r2SCAN predicts that cubic ZnCdAl₄O₈ (F-43m, No. 216) (remark: doubtful: it includes the strain energy of another functional's geometry) has an energy of mixing from CdAl2O4 and ZnAl2O4 in the Fd-3m structure of 17.45 meV/atom. PBEsol gives a sheet of Hf2Zr2Se5S3 an energy of formation of -1.41 eV per atom. PBE predicts that Te-site As in tetragonal Ga₂S₂Te (I4₁md, No. 109) (25% As-doped) has a net spin moment of the cell of 1 μB and a largest spin moment on one atom of 0.355 μB. PBEsol gives Na2AgCu3Cl6 (P31m) an energy of mixing from AgCuCl2 and NaCuCl2 in the P3m1 structure of -6.002 meV/atom. vdW-DF-cx predicts that a (11-20) slab of rhombohedral ordered Ba₀.₅Sr₀.₅O (R-3m, No. 166) (film 9.6 angstroms in thickness) has a calculated smallest direct gap of 1.726 eV. HSEsol gives 2H-MoSe2 (P63/mmc) a calculated widest gap near the Fermi level of 1.328 eV and a calculated gap between filled and empty levels of 1.328 eV. In experiments on it, the band gap is 1.1 eV (n-type). PBE+D3(BJ) gives orthorhombic ordered W₀.₅Mo₀.₅Te₂ (Pmn2₁, No. 31) a volume of 24.5 Å³ per atom. r2SCAN gives a (001) slab of tetragonal ordered Hf₀.₅Zr₀.₅O₂ (P-42₁m, No. 113) (film 12.9 angstroms in thickness) a mean distance to the nearest neighbour of 2.002 Å, a distance between the film's outermost nuclei of 11.34 Å and a shortest distance between two atoms of 1.950 Å. PBEsol gives Al substituting for Sn in Heusler TiCo2Sn (Fm-3m) (1 in 8) a density of states within about 0.4 eV of the Fermi level of 0.568 states/eV per atom, a spin polarisation near the Fermi level of 7.78 %, a net spin moment of the cell of 14.94 μB and a largest spin moment on one atom of 0.976 μB. PBE gives a (110) slab of chalcopyrite copper thiogallate (I-42d, No. 122) (film 3.8 angstroms in thickness) a surface energy of 0.33 J/m². PBE predicts that a (100) slab of orthorhombic PdNiGeSi (Pmn2₁, No. 31) (film 8.4 angstroms in thickness) has a density of states within about 0.2 eV of the Fermi level of 0.443 states/eV per atom. PBEsol gives tetragonal HfZrSi₂O₈ (I-4, No. 82) (remark: doubtful: it includes the strain energy of another functional's geometry) an energy of formation of -3.23 eV per atom. PBE gives SnSiGe2 (R3m) a density of states within about 0.4 eV of the Fermi level of 0.072 states/eV per atom. revPBE gives the (010) surface of Pb5Se2Te3 (C2/m) (12.6 Å film) a calculated smallest direct gap of 1.014 eV. PBEsol predicts that a neutral missing Ga atom (4-fold site) in tetragonal NaGa₄ (I4/mmm, No. 139) (25-atom simulation cell, Ga-rich chemical potentials) has a defect formation energy of 1.04 eV. PET-OMAD-S (machine-learned potential) gives a (100) slab of orthorhombic Si₂CN₄ (Aea2, No. 41) (film 13.8 angstroms in thickness) a surface energy of 1.26 J/m². HSE06@PBE gives a neutral missing Te atom (site 2 of 4) in trigonal GeBi₄Te₇ (P-3m1, No. 164) (cell size N_atoms = 36) a calculated widest gap near the Fermi level of 0.394 eV and a calculated gap between filled and empty levels of 0.394 eV. Experimentally, undoped GeBi4Te7 (P-3m1) has a band gap of 0.22 eV (0 K, intrinsic conductivity against temperature). r2SCAN predicts that a (110) slab of NaCl-type lanthanum monoantimonide (film 9.1 angstroms in thickness) has an electron affinity of 3.51 eV. PET-MAD-S 1.6 (machine-learned potential) gives Sn substituting for As (next to 1 Al and 3 Ga) in CuPt-ordered GaAlAs2 (R3m) (1 in 14) a substitution energy of 1.98 eV. PBEsol+D3 predicts that an ultrathin sheet of monoclinic BiSbTe₃ (Cm, No. 8) (1 monolayer) has an electron affinity of 4.13 eV. r²SCAN+rVV10 gives a (101) slab of tetragonal BaCo₂As₂ (I4/mmm, No. 139) (film 11.0 angstroms in thickness) (remark: doubtful) a work function of 3.93 eV. PBE predicts that an ultrathin sheet of Pb₃BiSb₅Te₁₂ has a hole mass (harmonic mean over directions) of 0.307 m_e. HSE06 gives a neutral missing Si atom (4-fold site) in orthorhombic GeSi₂N₄ (Imma, No. 74) (cell size N_atoms = 56) a calculated widest gap near the Fermi level of 1.577 eV, a calculated gap between filled and empty levels of 0.448 eV, a net spin moment of the cell of 4 μB and a largest spin moment on one atom of 0.533 μB. PET-OMat-S+D3(BJ) (machine-learned potential) gives monoclinic ZrSnS₂Se₂ (P2/m, No. 10) a bulk modulus of 36 GPa.